At the HSE06@PBE level, Zn3Sb2O8 in C2/c shows a calculated minimum direct band gap of 3.066 eV. At the PBE0@PBE level, RbH8InN4 in P4/n shows a calculated minimum direct band gap of 4.776 eV. As measured, TiO2 (P42/mnm) has a smallest direct gap of 3.2 eV (rutile). At the r2SCAN meta-GGA level, rutile (titania) shows a calculated minimum direct band gap of 2.178 eV. Experiment gives unstrained SiO2 (P42/mnm) an optical gap of 8.75 eV (single crystal, 290 K, optical absorption threshold). According to HSE06@PBE, SiO2 (silicon dioxide) in Pna2_1 (uniaxial ε_[010] = +3.6%, ε_⊥ = 0) has a calculated minimum direct band gap of 7.445 eV.